Computed values

Calculations on CdHg4Se8Zn3 (space group R3m) with HISS+SOC yield a calculated minimum direct band gap of 0.736 eV.
With LAK, we obtain for ZrV4W (space group F-43m) a density of states within about 0.2 eV of the Fermi energy of 1.550 states/eV per atom.
With SCAN, we obtain for BaGaPtSr (space group R3m) a density of states within about 0.2 eV of the Fermi energy of 0.911 states/eV per atom and a mean Fermi velocity ⟨vF⟩ of 3.351 10⁵ m/s.
With PBEsol, we obtain for Au4ScSn (space group P6/mmm) a bulk modulus of 118 GPa.
Calculations on Bi2GeO5 (space group Cmc21) with r2SCAN+rVV10 yield a cell volume per atom of 14.3 Å³ per atom. When it is measured, the volume is 14.46 Å³/atom (diffraction).
With MACE-MPA-0 (machine-learned potential), we obtain for Hg4SSe3 (space group Cm) (on the lattice of Cd4SSe3) (remark: without LO-TO splitting) an ω_max(Γ) of 223 cm^-1.
Calculations on Sc5SbBi4 (space group Immm) with r²SCAN yield a formation energy of -0.91 eV/atom.
With r2SCAN+D3(BJ)-ATM, we obtain for BaCaO4Pd (space group P2/m) (remark: doubtful) a harmonic mean of the directional hole effective masses of 1.305 mₑ.
With r²SCAN, we obtain for NbRe2Zr (space group P4/mmm) a calculated Eg of 0.00 eV.
With HSE06+BSE, we obtain for Lu2SSe3Tl2 (space group P3m1) an index of refraction at 589 nm (excitons included) of 3.253.
Calculations on CaZrIr2 (space group P4/mmm) with MACE-MPA-0 (machine-learned potential) yield a formation energy of -0.63 eV/atom.
With MVS, we obtain for ordered CdSe0.2Te0.8 (space group R-3m) a density of states within about 0.2 eV of the Fermi energy of 0.148 states/eV per atom.